Simulation summary

michenerite (BiPdTe), (110) slab, Bi-terminated, with BiPd2Te beneath
functional: r²SCAN+rVV10
surface energy γ: 0.84 J/m2

wurtzite-stannite CdCu2GeSe4, Cu on the Cd site (CuCd), under the most favorable growth conditions for the defect
functional: r²SCAN with HSE06 band edges
defect formation energy at mid-gap: 0.32 eV

AsAuO4 in C2/c, substitutional C impurity at the O site (CO), Wyckoff position 8f (0.02, 0.23, 0.07), chemical potentials set by the host's decomposition products
functional: r²SCAN with HSE06 band edges
remark: further charges may be stable
defect formation energy at mid-gap: 5.50 eV

Co2VS3 in P21/m
functional: HSE
calculated band gap of the monolayer: 1.08 eV

baddeleyite-type HfO2, substitutional In impurity at the Hf site neighboring a substitutional Sr impurity at the Hf site (InHf–SrHf)
functional: PBE0
remark: the host may rearrange around In_Hf–Sr_Hf(-1)
(-1/-3) defect level above the top of the valence band: 2.07 eV

OZn, substitutional Si impurity at the Zn site (SiZn)
functional: HSE
net spin magnetic moment m_s at defect charge +2: 0 μB

Al7CuLa2(100) surface in P4mm, LaCuAl3-terminated, with LaAl4 beneath
functional: r²SCAN
WF: 3.96 eV

Fe2P-type Ni2P
functional: r²SCAN
volume per atom: 10.9 Å³/atom
observed: volume = 11.17 Å³/atom (diffraction)

AuSnTe in P213, Sn_Te + Te_Sn antisite pair, charge: 0
functional: r²SCAN+rVV10
site-exchange energy for two neighboring atoms: 0.62 eV

BiBr8Hg2Tl in P-1
functional: r²SCAN+rVV10
E_form: -0.66 eV/atom

Al8ErMn4(110) surface in I4/mmm, terminated by a half-occupied layer of Mn, with 2 Al beneath
functional: r²SCAN
surface relaxation Δz of the outer Mn atoms (relative to the slab center, outward positive): 0.11 Å

GaSb, diffusion of interstitial He, charge state 0
functional: HSE
three-dimensional diffusion barrier: 0.55 eV

CdTe, Cl migration by the interstitial mechanism, zinc-blende, charge +1
functional: RPA+ on HSE06's orbitals
remark: this method missed its lab check
three-dimensional diffusion barrier: 0.65 eV

Ag2CuN4O12 in P-1, neutral vacancy on the N sublattice (VN), 2i site at (0.09, 0.34, 0.78), N-rich conditions
functional: r²SCAN
defect formation energy (no ionic relaxation): 6.82 eV
variation of the total magnetic moment: 1 μB

NdO7RbTa2(100) surface in P4/mmm, RbNdO2-terminated, with Ta2O5 beneath, from the bulk band edges
functional: HSE
remark: 4f levels left out
electron affinity: 1.73 eV

ordered Ge0.5Si0.5S2 in I-4
functional: r²SCAN with HSE06 band edges
Fermi-level limit for hole doping measured upward from the top of the valence band: 0.22 eV
n-type pinning energy below the conduction band minimum: 0.44 eV